Calculated properties

## BaPb2As2 [P-3m1]
DFT (PBEsol) results
formation energy: -0.42 eV per atom

## Heusler ZrNi2Ga [#225]
DFT-LDA results
volume: 13.3 Å³ per atom
experiment: volume 14.21 Å³/atom (diffraction)

## SnCu2 [#139]
PET-MAD-S 1.6 (machine-learned potential) results
volume: 15.6 Å³ per atom

## TaSiB2 [#166]
DFT (PBEsol) results
remark: doubtful: the cell is unstable against strain in DFT
elastic constant C11: 370.7 GPa
elastic constant C12: 119.2 GPa
elastic constant C13: 153.6 GPa
elastic constant C33: 240.9 GPa
elastic constant C44: -101.1 GPa